First-principles data

Formula	Space group	System	Functional	Result	lab value
Sc5Ga3	P63/mcm	-	B3LYP	average volume per atom 21.8 A^3/atom	-
monoclinic perovskite BiMnO$_{3}$	C2/c, #15	-	BLYP	spin magnetic moment μ$_{S}$ on the manganese atom 3.14 μB	BiMnO3 (monoclinic perovskite, C2): ordered moment 3.2 μB (for Mn, 20 K, neutron powder diffraction)
YbTe	Fm-3m	-	DFT-LDA	C33 138 GPa; C44 21.6 GPa; C66 21.6 GPa	-
AlAs	-	-	B3LYP	calculated bandgap energy 2.79 eV	band gap 2.17 eV (298 K)
β-Ge3N4	P63/m	-	GGA-PBEsol	calculated bandgap energy 2.09 eV	-
C14 YOs2	P63/mmc	-	DFT-LDA	average volume per atom 17.2 A^3/atom	-
AsSeI	P2$_{1}$/c, #14	lattice parameters and atomic positions from r2SCAN+rVV10	QSGW	calculated smallest direct gap 2.63 eV	-
Ti$_{2}$GaN MAX phase	-	-	PBE+D3	C33 307 GPa; C44 133 GPa; C66 120 GPa	-
LBO (LiB$_{3}$O$_{5}$)	Pna2$_{1}$, #33	at the r²SCAN equilibrium geometry	B3LYP	calculated smallest direct gap 8.68 eV	band gap 7.75 eV (298 K, direct)
niter (KNO$_{3}$)	-	-	r2SCANh	average volume per atom 15.5 A^3/atom	volume 15.96 Å³/atom (298 K, diffraction)
K$_{2}$Zn(CN)$_{4}$	Fd$\bar{3}$m, #227	-	AM05	lattice parameter along the a axis 12.648 Å	a = 12.54 Å (spinel)
EuF$_{2}$	Fm$\bar{3}$m, #225	-	GGA-PBEsol	C33 121 GPa; C44 30.0 GPa; C66 30.0 GPa	C44 31.7 GPa (fluorite, single crystal, 77 K, ultrasonic)
Be$_{2}$SiO$_{4}$	R$\bar{3}$, #148	-	HSEsol	electronic contribution to the dielectric constant 2.72	-
AlB2-type HfB2	P6/mmm	-	r2SCANh	average volume per atom 9.9 A^3/atom	volume 9.90 Å³/atom (diffraction)
Ba$_{2}$GdInSe$_{5}$	Cmc2$_{1}$, #36	-	r2SCAN0	formation energy from the elements -2.03 eV/atom	-
chalcopyrite ZnSiP2	I-42d	-	HSE	bulk modulus 92 GPa	bulk modulus 97.5 GPa (powder)